First-principles data

Within rVV10, F2 Mn1 S6 in C2/m (remark: not the ground state) is found to have an electron effective mass of 0.77 m_e.
Within optB86b-vdW, Ni6Sb in P4/mmm is found to have a density of states within about 0.4 eV of the Fermi level of 1.379 states/eV per atom, a spin polarisation near the Fermi level of -30.63 % and a largest spin moment on one atom of 0.544 μB.
In1 Te4 Y5 in I4/m was studied in DFT (r2SCAN), where its density of states within about 0.2 eV of the Fermi level equals 0.394 states/eV per atom.
A neutral germanium vacancy defect (next to 2 Ge and 2 Si) in Ge1 Si1 in R3 (32-atom cell, Ge-rich) was studied in DFT-LDA (remark: doubtful: it includes the strain energy of another functional's geometry), where its formation energy equals 1.59 eV.
The (100) surface plane of Cd2 Hg2 Te5 Zn1 in I-4m2 (9.1 Å film) was studied in r2SCAN+D3(BJ)-ATM, where its ionization potential equals 5.27 eV.
Within rev-vdW-DF2, a hafnium-on-yttrium substitution in Ga1 Rh2 Si1 Y1 in P4/nmm (1 in 8) is found to have a density of states within about 0.4 eV of the Fermi level of 0.466 states/eV per atom.
Within DFT (PBEsol), a neutral titanium vacancy defect (site 3 of 3) in C5 Hf1 Ti3 W1 in R3m (40-atom cell, from the pure elements) is found to have a formation energy of 9.30 eV.
Within mBEEF, La3Rh2In3 in P-1 is found to have a density of states within about 0.4 eV of the Fermi level of 0.516 states/eV per atom.
Within PET-MAD-S 1.6 (machine-learned potential), Ta2Pt in I4/mcm is found to have a bulk modulus of 215 GPa.
In1 O4 W1 in Pmmm was studied in DFT (r2SCAN), where its density equals 8.179 g/cm³, its mean distance to the nearest neighbour equals 1.966 Å, its lattice constant a equals 3.074 Å, its lattice constant b equals 6.804 Å, its lattice constant c equals 7.041 Å and its mean distance from In to its 6 nearest neighbours equals 2.160 Å.
Fe4 Pt5 in I4/mmm was studied in DFT (r2SCAN), where its density of states within about 0.2 eV of the Fermi level equals 0.788 states/eV per atom, its spin polarisation near the Fermi level equals -55.92 % and its largest spin moment on one atom equals 3.343 μB.
Within PET-OMAD-S+D3(BJ) (machine-learned potential), a sheet of HfTeSe4 in P2/m (2 layers) is found to have a cleavage energy of 0.65 J/m2.
A neutral platinum vacancy defect (site 2 of 3) in Pd1 Pt5 Se12 in C2/m (36-atom cell) was studied in r2SCAN+D3(BJ) (remark: doubtful: the average over energy may be far from the value at the Fermi level itself, and can even change the other way), where its density of states within about 0.4 eV of the Fermi level equals 0.184 states/eV per atom.
P substituting for B in HfCo2B2 in I4/mmm (1 in 10) was studied in HISS, where its density of states within about 0.4 eV of the Fermi level equals 0.199 states/eV per atom.
FeCuTi4Si4 in Cm was studied in DFT (r2SCAN), where its mean distance from Fe to its 4 nearest neighbours equals 2.251 Å and its mean distance from Cu to its 4 nearest neighbours equals 2.301 Å.
A copper-on-cadmium substitution in Cd1 Na1 Sb1 in P4/nmm (1 in 8) was studied in DFT (PBEsol), where its substitution energy equals 0.45 eV.
The (100) surface plane of Ni1 Pd2 in C2/m (9.8 Å film) was studied in MEAM (force field), where its surface energy equals 1.64 J/m2.
An arsenic-on-tin substitution in α-PbO2-type tin dioxide in Pbcn (1 in 8) was studied in DFT (r2SCAN), where its calculated widest gap near the Fermi level equals 1.321 eV and its calculated gap between filled and empty levels equals 0.000 eV. Experiment gives SnO2 (Pbcn) a band gap of 3.74 eV (film, optical transmission).
Within DFT (PBEsol), a nickel-on-lithium substitution in beta-LiPb in Pm-3m (25% Ni) is found to have a lattice constant a of 3.456 Å, a mean distance from the doped site to its 8 nearest neighbours of 2.883 Å and a change in volume per atom of -4.919 %.
Within HSEsol, a neutral iridium vacancy defect (site 2 of 3) in Cu1 Ir4 La2 Si3 in P-4m2 (30-atom cell) is found to have a density of states within about 0.4 eV of the Fermi level of 0.391 states/eV per atom.
The (100) surface of Sb4SeTe5 in Imm2 (4.3 Å film) was studied in DFT (PBEsol) (remark: doubtful), where its density of states within about 0.2 eV of the Fermi level equals 0.360 states/eV per atom.
Within DFT (PBEsol), the (010) surface plane of Si1 W2 in Fddd (8.4 Å film) is found to have a surface energy of 2.88 J/m2.
Within DFT (r2SCAN), a scandium-on-strontium substitution in Cu1 O2 Sr1 in Cmcm (1 in 8) is found to have a lattice constant a of 3.574 Å, a lattice constant b of 15.81 Å, a lattice constant c of 3.958 Å, a mean distance from the doped site to its 7 nearest neighbours of 2.377 Å and a change in volume per atom of -2.029 %.
A germanium-on-oxygen substitution (2-fold site) in benitoite-type BaSi₄O₉ (1 in 18) was studied in hybrid DFT (HSE06) (remark: doubtful: two programs disagree under PBEsol), where its substitution energy equals 9.27 eV.
Within r2SCAN+D3(BJ), the (10-10) surface plane of Ru1 V2 in P-3m1 (10.7 Å film) is found to have a calculated band gap of 0.00 eV.
Within DFT (r2SCAN), Nb4 Ti4 Zn1 in I4/mmm is found to have a lattice constant a of 9.445 Å and a lattice constant c of 3.420 Å.
Within r2SCAN+rVV10, a neutral zirconium vacancy defect (site 3 of 3) in N6 Y1 Zr5 in C2/m (36-atom cell, from the pure elements) (remark: doubtful: it includes the strain energy of another functional's geometry) is found to have a formation energy of 3.22 eV.
Within DFT (r2SCAN), a neutral Pd interstitial in PdTe in R3m (30-atom cell) is found to have a density of states within about 0.4 eV of the Fermi level of 0.444 states/eV per atom.
Cu1 F6 Y1 in R-3 was studied in r2SCAN+rVV10, where its largest spin moment on one atom equals 1.267 μB.
Within DFT (r2SCAN), Cr substituting for Mn in MnCuZn6 in P4/mmm (1 in 4) is found to have a lattice constant a of 3.920 Å, a lattice constant c of 7.071 Å, a mean distance from the doped site to its 12 nearest neighbours of 2.718 Å and a change in volume per atom of 0.438 %.
A neutral lanthanum-on-copper antisite defect in Cu2 La1 Pt3 in P6/mmm (36-atom cell, from the pure elements) was studied in DFT (PBEsol) (remark: doubtful), where its formation energy equals 0.76 eV.
Within DFT-LDA, a neutral O interstitial in CaTiO3 in R-3 (40-atom cell, from the pure elements) (remark: doubtful: it includes the strain energy of another functional's geometry) is found to have a formation energy of 0.52 eV.